First-principles data

At the GGA-PBEsol level, YAuAg (Cmcm) shows a N(E) within ~0.2 eV of E_F of 0.576 states/eV per atom, a Voigt–Reuss–Hill shear modulus of 33.47 GPa, a polycrystalline Young's modulus (Hill) of 90.49 GPa, a ħω_p (directional average) of 4.593 eV, a ⟨ρλ⟩ (orientational average) of 13.84 10⁻¹⁶ Ω m² and a Poisson's ratio (Voigt–Reuss–Hill average) of 0.352.
At the HSE03+SOC level, Sc2SiTe (R-3m) (remark: without LO-TO splitting) shows an ω_max(Γ) of 317 cm⁻¹.
At the PET-OMAD-S (machine-learned potential) level, AgSO4 (P-1) (-3% biaxial strain in the (010) plane) shows a strain energy per atom of 2.847 meV per atom and a mean in-plane normal stress in the tension-positive convention of -1.207 GPa.
According to HSE06, Ruddlesden–Popper Cs2CdCl4 (I4/mmm) has a calculated VBM–CBM gap of 4.54 eV. Experiment gives Cs2CdCl4 (Ruddlesden-Popper n=1, I4/mmm) an optical gap of 4.91 eV (nanostructure, 11 nm, diffuse reflectance UV-vis).